How well do first-principles methods describe ζ-FeZn13?

### Volume
| source | value | notes |
|---|---|---|
| expt. | 14.66 Å³/atom | 293 K, diffraction |
| DFT-HSE06 | 14.49 Å³/atom | calculated |
| HSEsol | 13.88 Å³/atom | calculated |
| PW91 | 13.92 Å³/atom | calculated |
| PET-OMAD-S (machine-learned potential) | 13.74 Å³/atom | calculated |
| DFT (LDA) | 12.8 Å³/atom | calculated |
| DFT-r2SCAN | 13.94 Å³/atom | calculated |
| DFT-PBEsol | 13.73 Å³/atom | calculated |
| SevenNet-l3i5 (machine-learned potential) | 14.71 Å³/atom | calculated |
| MACE-MPA-0 (machine-learned potential) | 14.52 Å³/atom | calculated |
| DFT-PBE | 14.63 Å³/atom | calculated |
| CHGNet 0.3.0 (machine-learned potential) | 14.63 Å³/atom | calculated |
| PET-OMat-S (machine-learned potential) | 14.71 Å³/atom | calculated |
| AM05 | 13.25 Å³/atom | calculated |

### Density
| source | value | notes |
|---|---|---|
| expt. | 7.18 g/cm³ | monoclinic |
| DFT-PBEsol | 7.825 g/cm³ | calculated |
| DFT-r2SCAN | 7.62 g/cm³ | calculated |
| DFT-PBE | 7.345 g/cm³ | calculated |